Computed values

HSE06 run on KPdPaSe3 (Cmcm) finished: calculated Eg^dir = 1.52 eV, calculated E_gap with SO coupling = 1.21 eV, calculated direct band gap with SOC = 1.36 eV
r2SCAN+rVV10 run on CsPbBiTe3 (P21/m) finished: bismuth electric field gradient (Vzz) = -10.8 ×10²¹ V/m², EFG asymmetry (Bi) = 0.29, absolute value of the nuclear quadrupole coupling constant of bismuth = 110 MHz, position of the highest-frequency peak in the bismuth NQR spectrum = 18.3 MHz
r2SCAN+rVV10 run on PuAuKSe₃ (Cmcm, no. 63) finished: potassium electric field gradient (Vzz) = -0.39 ×10²¹ V/m², EFG asymmetry (K) = 0.09, absolute value of the nuclear quadrupole coupling constant of potassium = 0.564 MHz, position of the highest-frequency peak in the potassium NQR spectrum = 0.283 MHz
r2SCAN run on TlTe₂O₆ (Fd-3m, no. 227) finished: real part of the dielectric function at 633 nm = 0.15, ε2 at 633 nm = 0.82
r2SCAN run on Tl₃B₃Se₁₀ (P-1, no. 2) finished: distance between the nearest boron and selenium atoms = 2.04 Å, distance between the nearest thallium and selenium atoms = 3.23 Å
r2SCAN shifted to the HSE06 gap run on yttrium disulfide (YS₂) (Pnma, no. 62) finished: na(589 nm) = 3.34, refractive index nb at 589 nm = 2.78, c-axis refractive index at 589 nm = 3.05
r2SCAN+U shifted to the HSE06 gap run on CrIn₂RbF₆ (Pnnm, no. 58) finished: na(589 nm) = 1.76, refractive index nb at 589 nm = 1.79, c-axis refractive index at 589 nm = 1.80
r2SCAN+U+rVV10 run on In₃MnTl₃Cl₈ (R-3m, no. 166) finished: Tl 6s orbital occupancy per atom = 1.9, centroid of the occupied Tl 6s PDOS (E_VBM = 0) = -4.10 eV, Tl 6p orbital occupancy per atom = 0.8, Mn 3d orbital occupancy per atom = 5.2, centroid of the occupied Mn 3d PDOS (E_VBM = 0) = -3.53 eV, In 5s orbital occupancy per atom = 1.9
r2SCAN+rVV10 run on C₆H₈N₁₂Zn (P-1, no. 2) finished: average Zn Bader charge = 1.32 e, average C Bader charge = 0.84 e, average N Bader charge = -0.62 e, average H Bader charge = 0.14 e
r2SCAN run on AuPt₃Hf₂ (P4mm, no. 99) finished: maximum ρλ over the transport axes = 25.5 ×10⁻¹⁶ Ω m²
r2SCAN+rVV10 run on Ag₃Cl₃F (Cmcm, no. 63) finished: enthalpy of formation = -0.79 eV per atom
r2SCAN run on CaNi5Si2 (Immm) finished: shear elastic modulus = 72.7 GPa, Young's modulus = 185 GPa, lateral contraction ratio ν = 0.27, mass density = 6.11 g/cm3, K = 134 GPa, elastic anisotropy (universal index) = 0.54
r2SCAN run on bismuth vanadate (BiVO₄) (C2/c, no. 15) (remark: elastically unstable) finished: C44 = 0.0 GPa, C55 = 25.8 GPa, C66 = -13.2 GPa, C15 = 35.4 GPa, C25 = 11.4 GPa, C35 = 8.4 GPa
r2SCAN run on Y₂CSb (P6₃/mmc, no. 194) finished: 400–700 nm absorption cross section per volume of a sphere in water in the small-particle limit = 26 μm²/μm³, 700–1350 nm absorption cross section per volume of a sphere in water in the small-particle limit = 6.2 μm²/μm³
r2SCAN run on Sr5Ca2Sn3N2 (Cmmm) finished: wavelength at the reflectance minimum = 440 nm, reflectivity at the dip wavelength = 36 %
r2SCAN+rVV10 run on C₁₃H₁₆S₅ (P2₁, no. 4) finished: DOS effective mass md* of the conduction band = 6.6 m₀, CB effective density of states at 300 K = 4.3e+20 cm⁻³, energy separation between the two lowest conduction bands = 0.27 eV, hole effective mass = 8.6 m₀, valence band DOS mass = 7.9 m₀, hole effective density of states (Nv) at 300 K = 5.5e+20 cm⁻³
r2SCAN run on InKRb₂F₆ (I4/m, no. 87) finished: V/N = 18.7 Å³/atom; vs experiment: volume = 18.76 Å³/atom (270 K, diffraction)
r2SCAN+U run on PuFePbO₅ (C2/c, no. 15) finished: V/N = 15.6 Å³/atom
r2SCAN run on AgPt₈La₃ (R3m, no. 160) finished: unscreened Drude plasma frequency ħω_p = 3.45 eV, minimum unscreened plasma energy over polarizations = 3.38 eV, solar absorptance at zero transmittance = 43 %, visible light transmission (VLT) through a 10 nm film = 22 %, spectral extent of optical hyperbolicity = 0.00 eV, average interband ε₂ between 800 and 2500 nm = 37
r2SCAN+rVV10 run on C₁₀H₁₀O₆ (P-1, no. 2) finished: enthalpy of formation = -0.48 eV per atom
r2SCAN run on Pd₆Mg₅As (Cmmm, no. 65) finished: V/N = 15.6 Å³/atom
HSE06 run on KLiS (P4/nmm) finished: calculated Eg = 4.16 eV
r2SCAN+U run on FeSr₂F₆ (P2₁/c, no. 14) finished: spacing between the uppermost valence band and the next one of like spin = 0.00 eV, energy offset to the valence-band maximum of the other spin channel = 1.53 eV
r2SCAN run on Ni₂Co (C2/m, no. 12) finished: magnetic moment = 1.08 Bohr magnetons per atom